First-principles data

BaS2 (space group I4/mcm) by HSE12 -> calculated bandgap energy 2.69 eV; vs measured: BaS2 (C2/c): band gap = 2.72 eV (nanostructure, diffuse reflectance)
tetragonal ScAlN2 (space group No. 123), under biaxial strain of +3.6% in the (001) plane by DFT-r2SCAN -> strain energy Es 31.95 meV per atom, mean in-plane stress (negative in compression) 13.25 GPa
cubic V2WMo (space group No. 225) by DFT (LDA) -> density of states N(E) averaged over approximately EF ± 0.2 eV 0.660 states/eV per atom, average Fermi velocity 6.716 10⁵ m/s
rhombohedral PbGe4 (space group No. 160) by DFT-r2SCAN -> density of states N(E) averaged over approximately EF ± 0.2 eV 0.089 states/eV per atom
triclinic AgAuBr2Cl2 (space group No. 2) by PBEsol+D3 (remark: doubtful: it includes the strain energy of another functional's geometry) -> alloy formation enthalpy from the C2/c parent compounds AgAuCl4 and AgAuBr4 2.060 meV per atom
tetragonal AuCu4 (space group No. 87) by DFT-PBEsol -> lowest ω_opt(Γ) (< 0 if imaginary) 122.3 cm^-1
SrCaPt2Ga4 (space group Amm2) by DFT-r2SCAN -> density of states N(E) averaged over approximately EF ± 0.2 eV 0.405 states/eV per atom
cubic Be5Zn (space group No. 216) by DFT (LDA) (remark: without LO-TO splitting) -> maximum zone-center phonon frequency (no LO-TO splitting) 900 cm^-1
orthorhombic RhB2 (space group No. 59) by AM05 -> density of states N(E) averaged over approximately EF ± 0.2 eV 0.470 states/eV per atom
monoclinic Mg2Au2Al (space group No. 12) by DFT-PBEsol -> calculated bandgap energy 0.00 eV
monoclinic Ag2ZnSiS3Se (space group No. 8) by DFT-r2SCAN -> lowest ω_opt(Γ) (< 0 if imaginary) 45.45 cm^-1
HfTaN (space group Pmn21) by SOGGA -> density of states N(E) averaged over approximately EF ± 0.2 eV 0.260 states/eV per atom